Calculated properties

| Crystal | Symmetry | Case | Functional | Remark | Result | measured |
|---|---|---|---|---|---|---|
| cubic diamond (C) | - | substitutional F impurity, 1×10²⁰ cm⁻³ of defects in the +1 charge state, neglecting phonon-carrier scattering | HSE06 (partly with r2SCAN force constants) + T-matrix and Boltzmann transport | the same calculation in r2SCAN missed its lab check on dopants that give free carriers; from a small supercell, whose images affect the defect strongly | lattice thermal conductivity at 200 K 1250 W/(m K); lattice thermal conductivity at 400 K 552 W/(m K); lattice thermal conductivity at 600 K 468 W/(m K) | - |
| sapphire (Al₂O₃) | - | Bi atom occupying an Al lattice site, direction-averaged, at a neutral defect density of 1e20 cm^-3 | r2SCAN + T-matrix and Boltzmann transport | this method missed its lab check; may not be converged in the phonon mesh | lattice thermal conductivity at 200 K 35.3 W/(m K); lattice thermal conductivity at 400 K 19.1 W/(m K); lattice thermal conductivity at 600 K 13.6 W/(m K) | - |
| AlN | - | C atom occupying a N lattice site, q = -1, defect density 1×10²⁰ cm⁻³, without phonon-carrier scattering, orientational average | HSE06 (partly with r2SCAN force constants) + T-matrix and Boltzmann transport | the same calculation in r2SCAN missed its lab check on dopants that give free carriers; the defect's scattering is probably a little low; the change in the bonds probably reaches beyond the atoms calculated | lattice thermal conductivity at 200 K 572 W/(m K); lattice thermal conductivity at 400 K 201 W/(m K); lattice thermal conductivity at 600 K 122 W/(m K) | - |
| Si | - | substitutional Ti impurity, defect conc. 1E20/cm³, charge 0 | PBEsol (partly with r2SCAN force constants) + T-matrix and Boltzmann transport | the same calculation in r2SCAN missed its lab check; from a small supercell, whose images affect the defect strongly | lattice thermal conductivity at 200 K 80.0 W/(m K); lattice thermal conductivity at 400 K 44.8 W/(m K); lattice thermal conductivity at 600 K 31.8 W/(m K) | - |
| MgO | - | - | HSE06 (partly with r2SCAN force constants) + Boltzmann transport (3- and 4-phonon and isotope scattering) | not checked against measurements | lattice thermal conductivity at 200 K 90.2 W/(m K); lattice thermal conductivity at 300 K 54.9 W/(m K); lattice thermal conductivity at 400 K 39.2 W/(m K); lattice thermal conductivity at 600 K 24.1 W/(m K) | thermal conductivity 52 W/(m K) (300 K, handbook value) |
| monoclinic HfO2 | P21/c | Mo on Hf's site, charge +2, no free-carrier scattering, 1e20 defects/cm³, averaged over directions | r2SCAN + T-matrix and Boltzmann transport | this method missed its lab check on dopants that give free carriers; the defect's scattering is probably a little low; the host's anharmonic force constants fit less well than usual | lattice thermal conductivity at 200 K 17.9 W/(m K); lattice thermal conductivity at 400 K 8.77 W/(m K); lattice thermal conductivity at 600 K 6.01 W/(m K) | - |
| wurtzite GaN | P63mc | P on N's site, neutral, 1e20 defects/cm³, averaged over directions | r2SCAN + T-matrix and Boltzmann transport | this method missed its lab check | lattice thermal conductivity at 200 K 256 W/(m K); lattice thermal conductivity at 400 K 123 W/(m K); lattice thermal conductivity at 600 K 83.4 W/(m K) | - |
| ZnInGaO₄ | R3m | Mg interstitial, ordered structure, charge state +2, phonon-carrier scattering neglected, defect concentration 1×10²⁰ cm⁻³, directionally averaged | HSE06 (partly with r2SCAN force constants) + T-matrix and Boltzmann transport | the same calculation in r2SCAN missed its lab check on dopants that give free carriers; the defect's scattering is probably a little low; the real, disordered material conducts heat much less well | lattice thermal conductivity at 200 K 32.2 W/(m K); lattice thermal conductivity at 400 K 14.7 W/(m K); lattice thermal conductivity at 600 K 9.71 W/(m K) | - |
| GaSb | - | Te atom occupying a Sb lattice site, 1×10²⁰ cm⁻³ of defects in the +1 charge state, neglecting phonon-carrier scattering | HSE06 (partly with r2SCAN force constants) + T-matrix and Boltzmann transport | the same calculation in r2SCAN missed its lab check on dopants that give free carriers; the defect's scattering is probably a little low | lattice thermal conductivity at 200 K 55.6 W/(m K); lattice thermal conductivity at 400 K 26.7 W/(m K); lattice thermal conductivity at 600 K 16.8 W/(m K) | - |
| 4H-SiC | P6₃mc | W atom occupying a Si lattice site, 4H structure, k site of the Si sublattice, defect charge +2, 1e20 defects per cm³, phonon-carrier scattering excluded, isotropic average | HSE06 (partly with r2SCAN force constants) + T-matrix and Boltzmann transport | the same calculation in r2SCAN missed its lab check on dopants that give free carriers; the defect's scattering is probably a little low; from a small supercell, whose images affect the defect strongly | lattice thermal conductivity at 200 K 177 W/(m K); lattice thermal conductivity at 400 K 106 W/(m K); lattice thermal conductivity at 600 K 79.0 W/(m K) | - |
| GaAs | - | Te atom occupying an As lattice site, 1×10²⁰ cm⁻³ of defects in the +1 charge state, neglecting phonon-carrier scattering | HSE06 (partly with r2SCAN force constants) + T-matrix and Boltzmann transport | the same calculation in r2SCAN missed its lab check on dopants that give free carriers; the defect's scattering is probably a little low | lattice thermal conductivity at 200 K 50.1 W/(m K); lattice thermal conductivity at 400 K 26.3 W/(m K); lattice thermal conductivity at 600 K 17.6 W/(m K) | - |
| zincblende Ge₀.₅Si₀.₅ | - | W atom occupying a Si lattice site, 1×10²⁰ neutral defects per cm³, each with 2 unpaired electrons, host modeled as ordered | r2SCAN + T-matrix and Boltzmann transport | this method missed its lab check; leaves out scattering by the defect's spin or reorientation; the real, disordered material conducts heat much less well | lattice thermal conductivity at 200 K 48.5 W/(m K); lattice thermal conductivity at 400 K 29.9 W/(m K); lattice thermal conductivity at 600 K 23.0 W/(m K) | - |
| zinc-blende GaP | F-43m | interstitial Zn, charge +2, no free-carrier scattering, 1e20 defects/cm³ | HSE06 (partly with r2SCAN force constants) + T-matrix and Boltzmann transport | the same calculation in r2SCAN missed its lab check on dopants that give free carriers; the defect's scattering is probably a little low | lattice thermal conductivity at 200 K 59.9 W/(m K); lattice thermal conductivity at 400 K 33.0 W/(m K); lattice thermal conductivity at 600 K 23.7 W/(m K) | - |
| diamond-cubic Ge | Fd-3m | interstitial B, charge +1, no free-carrier scattering, 1e20 defects/cm³ | HSE06 (partly with r2SCAN force constants) + T-matrix and Boltzmann transport | the same calculation in r2SCAN missed its lab check on dopants that give free carriers; from a small supercell, whose images affect the defect strongly | lattice thermal conductivity at 200 K 69.1 W/(m K); lattice thermal conductivity at 400 K 35.1 W/(m K); lattice thermal conductivity at 600 K 24.0 W/(m K) | - |
| β-Si₃N₄ | - | S atom occupying a N lattice site, site: N 2c (3-fold axis), charge state: +1, 1E20 defects/cc, w/o free-carrier scattering, directional avg. | HSE06 (partly with r2SCAN force constants) + T-matrix and Boltzmann transport | the same calculation in r2SCAN missed its lab check on dopants that give free carriers; the defect's scattering is probably a little low; this method makes the pure crystal's conductivity far too high | lattice thermal conductivity at 200 K 190 W/(m K); lattice thermal conductivity at 400 K 91.8 W/(m K); lattice thermal conductivity at 600 K 61.4 W/(m K) | - |
| zinc-blende InP | F-43m | Cl on P's site, charge +2, no free-carrier scattering, 1e20 defects/cm³ | HSE06 (partly with r2SCAN force constants) + T-matrix and Boltzmann transport | the same calculation in r2SCAN missed its lab check on dopants that give free carriers; the defect's scattering is probably a little low | lattice thermal conductivity at 200 K 28.5 W/(m K); lattice thermal conductivity at 400 K 16.4 W/(m K); lattice thermal conductivity at 600 K 11.8 W/(m K) | - |